DFT results

r2SCAN+D3(BJ) gives In4BiSb3S4 (space group P1) a volume of 29.7 Å³/atom.
WC gives V2BC (space group Amm2) a volume of 8.5 Å³/atom.
PET-OMat-S (machine-learned potential) predicts that Ta3Au2 (space group I4/mmm) has a volume of 17.9 Å³/atom.
PET-OMat-S (machine-learned potential) predicts that IrNiSi4 (space group R-3m) has a volume of 14.5 Å³/atom.
r²SCAN gives ZnTl2SnSb4 (space group I-42m) a volume of 34.4 Å³/atom.
B3LYP gives RbCl2F (space group P4/mmm) a volume of 28.9 Å³/atom.
r²SCAN gives Cu2HgPbS2Se2 (space group Fmm2) a volume of 23.8 Å³/atom.
PBEsol gives Zn2PAt (space group I-42d) a volume of 26.0 Å³/atom.
optB88-vdW predicts that B2 VRu (+3% uniaxial strain along [111]) has a volume of 13.8 Å³/atom. As measured, unstrained VRu (Pm-3m) has a volume of 13.50 Å³/atom (diffraction).
r2SCAN+D3(BJ) predicts that Ga4TeS3H4 (space group P1) has a volume of 20.2 Å³/atom.
HSE06 predicts that hexagonal InFeO3 (space group P6_3/mmc) (at 9 GPa) (remark: not the ground state) has a volume of 11.3 Å³/atom. Measurements on InFeO3 (P63/mmc) at ambient pressure find a volume of 11.67 Å³/atom (296 K, diffraction).
GFN1-xTB (tight binding) predicts that wurtzite GeC has a volume of 12.4 Å³/atom.
r²SCAN predicts that L12 Ni3Sn (space group Pm-3m) has a volume of 12.5 Å³/atom. When it is measured, the volume is 13.03 Å³/atom (diffraction).
PBEsol predicts that Li2TaNb5O16 (space group P1) has a volume of 11.4 Å³/atom.
PBEsol gives Th4Si3GeSe4 (space group C2/m) a volume of 22.9 Å³/atom.
HSE06 predicts that Ni3AgAu2In6 (space group R-3) has a volume of 19.9 Å³/atom.
PET-OMat-S (machine-learned potential) predicts that half-Heusler ZrNiGe (-1.5% biaxial strain in the (001) plane) has a volume of 16.6 Å³/atom.
r²SCAN predicts that MgZnO2 (space group P4/nmm) has a volume of 9.5 Å³/atom.
HSE06+D3(BJ) predicts that black P (space group Cmce) (-1.5% uniaxial strain along [100]) has a volume of 17.5 Å³/atom. As measured, unstrained P (Cmce) has a volume of 19.03 Å³/atom (293 K, diffraction).
mBEEF gives YScAl2N4 (space group P2/m) (+2.4% biaxial strain in the (001) plane) a volume of 11.0 Å³/atom.
HSE06 predicts that RuS2 (space group Pnnm) has a volume of 15.0 Å³/atom. As measured, RuS2 (Pa-3) has a volume of 14.72 Å³/atom (diffraction).
WC gives BaSrAl2Ga2O8 (space group P-3) a volume of 14.1 Å³/atom.
r²SCAN gives WHfTaC3 (space group Imm2) a volume of 11.2 Å³/atom.
r2SCAN+D3(BJ) gives RuOI2 (space group Immm) a volume of 24.4 Å³/atom.